According to PBEsol, alpha-neptunium has an a-axis length of 6.492 Å, a b of 4.603 Å, a cell parameter along the c axis of 4.719 Å, a theoretical density of 22.33 g cm⁻³, an average nearest-neighbour interatomic distance of 2.462 Å and a shortest Np–X distance (X any atom) of 2.462 Å. When it is measured, a = 6.663, b = 4.723, c = 4.887 Å (diffraction, on the paper's own axes) and the density is 20.35 g/cm³ (α, 298 K, macroscopic). According to r2SCAN+rVV10, BaMgPF (space group P4/nmm, No. 129) has a bulk modulus B0 of 54 GPa. According to LDA+SOC, ZrFeBC (space group P4/nmm, No. 129) (remark: not the ground state) has an electronic DOS in a window of about ±0.2 eV centered on the Fermi energy of 0.432 states/eV per atom, a highest spin moment of any atom of 1.292 μ_B and a largest orbital moment magnitude on any atom of 0.048 μ_B. According to HSE06, 36H-SiC (space group P3m1) (+1% biaxial strain in the (0001) plane, other dimensions held) has a calculated bandgap energy of 2.68 eV. Measurements on unstrained SiC (α, P63mc) find a band gap of 2.9 eV (indirect, approximate). At the SevenNet-0 (machine-learned potential) level, HfTi2Cr2N5 (space group R3m, No. 160) ((10-10)-plane biaxial strain: -3.6%) shows a mean atomic volume of 9.5 A^3/atom. At the LDA level, Mg2CdZnS4 (space group P3m1, No. 156) (+2.4% equibiaxial strain in (0001), other strain components zero) shows an electron effective mass of 0.19 m_e. According to PBEsol, Ga3S4 (space group C2/m, No. 12) has a mean atomic volume of 18.2 A^3/atom. At the r²SCAN level, Ga2Al4AsSb5 (space group Pmm2, No. 25) shows an electron effective mass of 0.15 m_e.